Computed values

## CdCu7 in #225
PET-OMAD-S (machine-learned potential) results
VRH shear modulus G: 47.79 GPa
Young's modulus (Voigt–Reuss–Hill average): 128.5 GPa
stiffness matrix element C11: 169.8 GPa
stiffness matrix element C12: 121.4 GPa
stiffness matrix element C44: 75.23 GPa
ν_VRH: 0.344

## WO3 in #113, -2.4% uniaxial deformation along [001]
HSE06 results
computed direct band gap: 2.900 eV
experiment: unstrained WO3 (P21/c): smallest direct gap 3.5 eV (direct optical gap, photoelectrochemical)

## IrFeMg in #74, all spins aligned parallel
LDA results
computed band gap: 0.00 eV

## Cs2KYBr6 in I4/mmm
HSE06 results
lattice parameter a: 11.86 Å
ρ: 3.474 g/cm3
mean nearest-neighbour (NN) spacing: 3.100 Å

## TiCoFe4 in F-43m
PET-OMat-S (machine-learned potential) results
lowest zone-center optical phonon frequency (negative if imaginary): 117.6 cm-1

## PbCdRb2Te4 in #121
BLYP+D3 results
lowest zone-center optical phonon frequency (negative if imaginary): 38.74 cm-1

## Mg2Pb2SnSe5 in I4/mmm
PET-OMAD-S (machine-learned potential) results
average volume per atom: 25.1 Å³/atom

## YMg3Te4 in #65, biaxially strained by +1% in the (001) plane
PBEsol results
density of states N(E) averaged over approximately EF ± 0.2 eV: 0.368 states/eV per atom
strain energy per atom: 1.338 meV atom⁻¹
mean in-plane stress (negative in compression): 0.906 GPa

## α-B, -0.8% uniaxial deformation along [11-20]
PBEsol results
average volume per atom: 7.1 Å³/atom
experiment: unstrained B (R-3m): volume 7.32 Å³/atom (diffraction)

## VTi3C2P2 in #164, +3.6% strain along the [0001] axis, no transverse cell relaxation
r2SCAN results
density of states N(E) averaged over approximately EF ± 0.4 eV: 0.455 states/eV per atom
strain energy per atom: 18.20 meV atom⁻¹
uniaxial stress (tension positive): 12.81 GPa

## ZnLiSr2Ba2 in #38
PET-OMat-S (machine-learned potential) results
average volume per atom: 44.7 Å³/atom

## Ag3Pt4W in #139
EAM (force field) results
VRH shear modulus G: 42.09 GPa
Young's modulus (Voigt–Reuss–Hill average): 116.6 GPa
stiffness matrix element C11: 212.3 GPa
stiffness matrix element C12: 157.3 GPa
stiffness matrix element C13: 150.8 GPa
stiffness matrix element C33: 184.5 GPa

## In3Pt in #139
PBEsol results
remark: without LO-TO splitting
highest Γ-point phonon frequency: 151 cm-1

## Sn2Ag3Ni6Pd in #164
r2SCAN results
heat of formation: 0.07 eV atom⁻¹

## V4W4Ta in #139
SevenNet-0 (machine-learned potential) results
remark: without LO-TO splitting
highest Γ-point phonon frequency: 207 cm-1

## Rh3IrAl4 in P4/mmm, at 10 GPa
HSE06 results
computed band gap: 0.00 eV

## CuS2C2O6H6 in #2
r2SCAN+D3(BJ) results
largest single-site spin moment (m_max): 0.736 μ_B

## Ca2Cu5Al2 in P4/mmm
optPBE-vdW results
remark: without LO-TO splitting
highest Γ-point phonon frequency: 303 cm-1

## Al2CdO4 in #74, biaxially strained by +1.5% in the (001) plane
HSE06 results
computed direct band gap: 3.706 eV
harmonic mean of the directional hole effective masses: 1.055 m₀
strain energy per atom: 3.894 meV atom⁻¹
mean in-plane stress (negative in compression): 3.854 GPa

## TiCo3Al5 in Imm2
SevenNet-l3i5 (machine-learned potential) results
remark: doubtful: it relaxed to a cell whose proportions differ from the given one's by over 8%; without LO-TO splitting
highest Γ-point phonon frequency: 334 cm-1

## Cd2Zn5S7 in R3m
PET-OMat-S (machine-learned potential) results
lowest zone-center optical phonon frequency (negative if imaginary): 30.55 cm-1

## As7PS12 in #6
GW (G0W0@PBEsol) results
computed band gap: 1.55 eV

## TiV2Cu in P4mm, on the lattice of TiNb2Cu
LDA results
density of states N(E) averaged over approximately EF ± 0.2 eV: 1.427 states/eV per atom
Fermi-surface average of vF: 2.013 10⁵ m/s

## Co8Fe in #139, -2% uniaxial deformation along [110]
PBEsol results
average lateral strain: 0.791 %

## Ag7Au in C2/m, on the lattice of Ag7Cu
r2SCAN results
density of states N(E) averaged over approximately EF ± 0.2 eV: 0.227 states/eV per atom

## PbSb2O6 in P-31m, at 2.5 GPa
r2SCAN results
relative volume change: -2.466 %

## SnPSe in #71
PBEsol results
ρ: 5.247 g/cm3
mean nearest-neighbour (NN) spacing: 2.473 Å
lattice parameter a: 3.983 Å
lattice constant b: 5.464 Å
lattice parameter c: 13.30 Å
⟨d⟩ from the Sn site to its 9 NNs: 3.122 Å

## alpha-PbCsBr3, -0.5% uniaxial deformation along [110]
SCAN results
computed direct band gap: 1.881 eV

## SnVW2S8 in #44, biaxially strained by -1.5% in the (010) plane
r2SCAN+D3(BJ) results
density of states N(E) averaged over approximately EF ± 0.4 eV: 0.206 states/eV per atom
spin polarisation near the Fermi level: 33.28 %
largest single-site spin moment (m_max): 1.252 μ_B
strain energy per atom: 6.407 meV atom⁻¹
mean in-plane stress (negative in compression): -3.689 GPa

## Bi2Ti3ScP2 in #187, P3m1 ordering, 28% unlike pairs
PBEsol results
remark: doubtful: a label or description may not fit the structure that was computed
density of states N(E) averaged over approximately EF ± 0.4 eV: 0.641 states/eV per atom
energy relative to the P3m1 ordering with 24% unlike pairs: -0.276 meV atom⁻¹

## InN in #136
SCAN results
remark: doubtful: the gap is so narrow that the bands may be crossed or inverted
computed direct band gap: 0.083 eV
experiment: InN (P63mc): band gap 0.7 eV (300 K, direct)

## HfZrRuCo in F-43m
MACE-MPA-0 (machine-learned potential) results
bulk modulus B: 158 GPa